Computed values

1. ordered Zn2Ge0.5Si0.5O4 (I-4): PBEsol (remark: without LO-TO splitting) ω_max(Γ) 882 cm⁻¹
2. Ta2NbN3 (P3): SevenNet-0 (machine-learned potential) (remark: without LO-TO splitting) ω_max(Γ) 615 cm⁻¹
3. ordered In0.5Al0.5P0.75Sb0.25 (Amm2): PET-OMat-S (machine-learned potential) (remark: without LO-TO splitting) ω_max(Γ) 385 cm⁻¹
4. CuNi4Co3 (P3m1): EAM (force field) (remark: without LO-TO splitting) ω_max(Γ) 310 cm⁻¹
5. Cd2SiMoO7 (Cm): MACE-MPA-0 (machine-learned potential) (remark: without LO-TO splitting) ω_max(Γ) 879 cm⁻¹
6. Ni3Y2PCl (R3m): MACE-MPA-0 (machine-learned potential) (remark: doubtful: it relaxed to a cell whose proportions differ from the given one's by over 8%; without LO-TO splitting) ω_max(Γ) 340 cm⁻¹
7. tetragonal BaTiO3 (P4mm), +2% uniaxial strain along [100], other dimensions held: PBEsol (remark: without LO-TO splitting) ω_max(Γ) 518 cm⁻¹ [lab value: unstrained BaTiO3 (P4mm): highest zone-centre phonon 515 cm⁻¹ (single crystal, Raman)]
8. HfSiC2 (P63mc), at 2.5 GPa: PBEsol (remark: without LO-TO splitting) ω_max(Γ) 850 cm⁻¹
9. SnGe3 (P63mc): MACE-MPA-0 (machine-learned potential) (remark: without LO-TO splitting) ω_max(Γ) 239 cm⁻¹
10. PbLuAsI2 (P-6m2): rVV10 (remark: without LO-TO splitting) ω_max(Γ) 231 cm⁻¹
11. rock-salt BaSe, at 1 GPa: r²SCAN (remark: without LO-TO splitting) ω_max(Γ) 114 cm⁻¹ [lab value: BaSe (Fm-3m) at ambient pressure: highest zone-centre phonon 100 cm⁻¹ (infrared reflection TO mode)]
12. TiSi (Cmmm), -2% uniaxial strain along [100]: LDA (remark: without LO-TO splitting) ω_max(Γ) 371 cm⁻¹
13. Pb2ZrTiO6 (Imm2): PBEsol (remark: without LO-TO splitting) ω_max(Γ) 798 cm⁻¹
14. ordered Ge0.5Sn0.5SSe, free-standing 2D crystal: PBE (remark: without LO-TO splitting) ω_max(Γ) 332 cm⁻¹
15. ScMg4RbAs4 (P2/m): PBEsol (remark: without LO-TO splitting) ω_max(Γ) 317 cm⁻¹
16. TiRbCsCl6 (F-43m), on the lattice of CsRbZrCl6: PBE (remark: without LO-TO splitting) ω_max(Γ) 311 cm⁻¹
17. Ni3Fe5 (Cmmm): EAM (force field) (remark: doubtful: it relaxed to a cell whose proportions differ from the given one's by over 8%; without LO-TO splitting) ω_max(Γ) 310 cm⁻¹
18. AlScCu2O4 (P-3m1): MACE-MPA-0 (machine-learned potential) (remark: without LO-TO splitting) ω_max(Γ) 727 cm⁻¹
19. zinc-blende InSb (F-43m): MACE-MPA-0+D3(BJ) (machine-learned potential) (remark: without LO-TO splitting) ω_max(Γ) 180 cm⁻¹ [lab value: highest zone-centre phonon 180 cm⁻¹ (zinc blende, Raman spectroscopy)]
20. CoNiCu2 (Imm2): EAM (force field) (remark: without LO-TO splitting) ω_max(Γ) 298 cm⁻¹
21. SnSb2Te4, free-standing 2D crystal, -1.2% biaxial strain in its plane: PET-OMAD-S (machine-learned potential) (remark: without LO-TO splitting) ω_max(Γ) 167 cm⁻¹
22. wurtzite SiC, +2% biaxial strain in the (11-20) plane: MACE-MPA-0 (machine-learned potential) (remark: without LO-TO splitting) ω_max(Γ) 792 cm⁻¹ [lab value: unstrained SiC (3-layer polytype, F-43m): highest zone-centre phonon 795 cm⁻¹ (Raman)]
23. PbFCl-type CaFBr (P4/nmm): PBEsol (remark: without LO-TO splitting) ω_max(Γ) 346 cm⁻¹
24. TiGe2O6 (C2), on the lattice of TiSi2O6: PBEsol (remark: without LO-TO splitting) ω_max(Γ) 938 cm⁻¹